Calculated properties

optB88-vdW run on Cu₂H₂OS (Pm), (001)-plane biaxial strain: +1.6% (remark: doubtful: it relaxed to a cell whose proportions differ from the given one's by over 8%) finished: atomic volume = 11.4 Å³ per atom
PBE run on anatase-type SnO2 (I41/amd) finished: atomic volume = 14.6 Å³ per atom [experiment: SnO2 (P42/mnm): volume = 11.91 Å³/atom (diffraction)]
PBEsol run on MoSi₄C₅ (P3m1), uniaxially strained by -1.5% along [0001] finished: atomic volume = 10.7 Å³ per atom
rev-vdW-DF2 run on PtPdSe₄ (P2₁/c), uniaxially strained by -2% along [001] finished: atomic volume = 22.2 Å³ per atom
PBE+D3(BJ) run on 1T-PtSe₂, (0001)-plane biaxial strain: +1.6% finished: atomic volume = 20.0 Å³ per atom [experiment: unstrained PtSe2 (P-3m1): volume = 20.18 Å³/atom (diffraction)]
PBEsol run on GdPd (Cmcm), uniaxially strained by -0.5% along [010] finished: atomic volume = 22.0 Å³ per atom [experiment: unstrained GdPd (Cmcm): volume = 22.41 Å³/atom (diffraction)]
PET-OMAD-S (machine-learned potential) run on MoRe (P3m1), at 16 GPa finished: atomic volume = 14.3 Å³ per atom
MACE-MPA-0+D3(BJ) (machine-learned potential) run on Ca₂ScNbO₆ (Pmm2) finished: atomic volume = 13.5 Å³ per atom
LDA run on Pt₃In₇ (Im-3m) finished: atomic volume = 20.6 Å³ per atom [experiment: volume = 20.95 Å³/atom (293 K, diffraction)]
PBEsol run on Zn2Bi (P63/mmc) finished: atomic volume = 20.9 Å³ per atom
r²SCAN run on Ca₃Hf₃Pb₂C₂ (P-4m2) finished: atomic volume = 21.0 Å³ per atom
MACE-MPA-0 (machine-learned potential) run on KAlH₄ (I-4m2) finished: atomic volume = 15.7 Å³ per atom [experiment: KAlH4 (I41/a): volume = 15.62 Å³/atom (diffraction)]
PBEsol run on TaNb5AsP5 (Cm), +1.5% biaxial strain in the (010) plane finished: atomic volume = 16.1 Å³ per atom
PBE run on LaTiGe3 (P63/mmc) finished: atomic volume = 20.6 Å³ per atom
r2SCAN+D3(BJ) run on CuO₂ (Cmcm), under 20 GPa pressure finished: atomic volume = 8.2 Å³ per atom [experiment: CuO2 (Fmmm) at ambient pressure: volume = 18.93 Å³/atom (diffraction)]
MACE-MPA-0 (machine-learned potential) run on NbTi2O6 (C222) finished: atomic volume = 21.7 Å³ per atom
r2SCAN+rVV10 run on GeGa₂Sb₂Te₇ (P3m1) finished: atomic volume = 29.3 Å³ per atom
LDA run on CdZnTe2 (P3m1) finished: atomic volume = 30.0 Å³ per atom
rev-vdW-DF2 run on TaGe2 (I4/mmm), +1% uniaxial strain along [100] finished: atomic volume = 16.7 Å³ per atom [experiment: unstrained TaGe2 (P6222): volume = 15.79 Å³/atom (diffraction)]
PBEsol run on Ga3ScO6 (R3) finished: atomic volume = 10.2 Å³ per atom
PBEsol run on RuCoPtNi (Pmmm) (remark: not the ground state) finished: atomic volume = 12.4 Å³ per atom
LDA run on Al₂PBr (P-6m2), under 8 GPa pressure finished: atomic volume = 20.8 Å³ per atom
PBEsol run on AgTaP2 (R-3m) finished: atomic volume = 16.5 Å³ per atom
PBE+U run on EuHg₂P₄ (Fddd) finished: atomic volume = 23.7 Å³ per atom
BLYP run on Li₃NbS₄ (P-43m) finished: atomic volume = 30.7 Å³ per atom
AM05 run on InBNP (P3m1) finished: atomic volume = 13.6 Å³ per atom
LDA run on ZrW₂TiSi₄ (Pmm2) finished: atomic volume = 15.2 Å³ per atom
EAM (force field) run on WCo3PtNi3 (P-4m2) finished: atomic volume = 11.8 Å³ per atom
PBEsol run on Sc3InN4 (P21/m) finished: atomic volume = 11.5 Å³ per atom
PBEsol run on Ni₂Ge (P6₃/mmc), uniaxially strained by +1% along [0001] finished: atomic volume = 11.5 Å³ per atom
PBE run on MnP-type FeAs, (010)-plane biaxial strain: +1.2% finished: atomic volume = 13.7 Å³ per atom [experiment: unstrained FeAs (Pnma): volume = 13.81 Å³/atom (diffraction)]
PET-OMAD-S (machine-learned potential) run on TaTiRu₂Rh₂Co₂ (Pmmm), (001)-plane biaxial strain: -1.2% finished: atomic volume = 13.0 Å³ per atom